DFT results

We ran HSE06 on MgZrIrIn (space group F-43m) (uniaxially strained by +3% along [110]) and found that its calculated band gap is 1.0 eV. We ran GW (G₀W₀@r2SCAN) on PdSe2Br6 (space group P-1) (at a pressure of 3 GPa) and found that its calculated band gap is 1.7 eV. When CGe8Si3 (space group P3m1) is calculated with GFN1-xTB (tight binding), the calculated band gap is 0.0 eV. In the lab, unstrained ZnSe (wurtzite, P63mc) shows a band gap of 2.8 eV (300 K, direct). When wurtzite zinc selenide (uniaxially strained by -0.5% along [11-20]) is calculated with PBEsol, the calculated band gap is 1.3 eV. When Na3LuBr6 (space group R3) (on the lattice of Na3LuCl6) is calculated with HSE06, the calculated band gap is 5.9 eV. We ran HSE06+D3(BJ) on ordered TiMoS2.5Te1.5 (space group P3m1) (uniaxially strained by +2.25% along [1-100]) and found that its calculated band gap is 0.0 eV. When ordered LiIn0.5Ga0.5Se0.5Te1.5 (space group P1) (at a pressure of 6 GPa) is calculated with r²SCAN, the calculated band gap is 0.6 eV. When Sr2PbS3 (space group P-3m1) is calculated with r²SCAN, the calculated band gap is 2.4 eV. In the lab, SiC (R3m) shows a band gap of 3.0 eV (15R, indirect). We ran mTASK on 15R-silicon carbide and found that its calculated band gap is 2.7 eV. When ordered Sr0.5Ca0.5O (space group P4/mmm) (at a pressure of 4 GPa) is calculated with SCAN, the calculated band gap is 3.8 eV. When Li2TeI4Br2 (space group C2) is calculated with r2SCAN+D3(BJ), the calculated band gap is 1.9 eV. We ran HSE06 on Zr2W2C3 (space group Imm2) (in the Ti2W2C3 lattice) and found that its calculated band gap is 0.0 eV. We ran optB86b-vdW on SnBi2Se2Te2 (space group R3m) (+1.6% biaxial strain in the (0001) plane, other dimensions held) and found that its calculated band gap is 0.0 eV. When Al3P2As (space group P6_3mc) is calculated with HSE06, the calculated band gap is 2.4 eV. We ran HSE06 on AgNbWAl9 (space group Fmm2) and found that its calculated band gap is 0.0 eV. We ran r2SCAN+D3(BJ) on Ca2ZnSnN (space group P4/mmm) (on the lattice of Ca2MgSnN) and found that its calculated band gap is 0.0 eV. When Si4C3Ge (space group P-43m) is calculated with PBEsol, the calculated band gap is 0.0 eV. When BaLaAu2Zn2 (space group P-3m1) is calculated with HSE06, the calculated band gap is 0.0 eV. As measured, TiTe2 (P-3m1) has a band gap of 0 eV (metallic, no gap). We ran rVV10 on TiTe2 (space group R-3m) and found that its calculated band gap is 0.0 eV. When delafossite LuAgO2 is calculated with HSE06, the calculated band gap is 3.5 eV. When LuZrSbO6 (space group P312) is calculated with PBEsol, the calculated band gap is 3.1 eV. As measured, SrTiN2 (P4/nmm) has a band gap of 1.63 eV (polycrystal, optical absorption edge). When SrTiN2 (space group I-42d) is calculated with HSE06, the calculated band gap is 3.6 eV. We ran DSH on CdZn2In2O6 (space group R3m) (+3% biaxial (11-20) strain at constant perpendicular cell length) and found that its calculated band gap is 2.6 eV. We ran rSCAN on CsK2Br3 (space group Immm) and found that its calculated band gap is 4.7 eV.